Computed values

matlockite-type BaClF (P4/nmm, no. 129) | vdW-DF-cx | longitudinal velocity of sound: 4.02 km/s | shear-wave speed: 2.13 km/s | Debye temperature θD: 250 K
Ag5CsTe3 (P42/mnm, no. 136) | HSEsol | calculated band gap: 0.53 eV
Re2C (P63/mmc) | HSEsol | ΔEf: -0.17 eV/atom
GdFeO3-type ZrBaS3 | HSEsol | calculated band gap: 1.70 eV [measured: band gap = 1.92 eV (single crystal, 295 K, band-to-band photoluminescence)]
CuFeS2 (I-42d) | PBE0 | ω_max(Γ) with LO-TO splitting: 399 cm-1
rutile GeO2 | PBE+D3 | ΔEf: -1.69 eV/atom [measured: formation enthalpy = -580 kJ/mol (tetragonal, 298 K)]
AgCs2F4 (Cmce, no. 64) | rVV10 | spin magnetic moment μS on the silver atom: 0.43 μ_B
B2 ScRu (Pm-3m) | r²SCAN+D3 | ΔEf: -0.58 eV/atom [measured: formation enthalpy = -89 kJ/mol (give or take 0.023, by direct synthesis calorimetry)]
alpha-Fe2O3 (R-3c) | BLYP | ΔEf: -1.39 eV/atom [measured: formation enthalpy = -824.2 kJ/mol]
NaV2O4 (C2/c) | RPBE | ΔEf: -2.11 eV/atom
rhombohedral V2O3 | HSEsol (remark: in its own antiferromagnetic order) | magnetic moment per atom: 0.00 μB per atom
CsIO3 (R3m, no. 160), based on the r2SCAN crystal structure | PBE0 | calculated band gap: 5.03 eV [measured: band gap = 4.2 eV (powder)]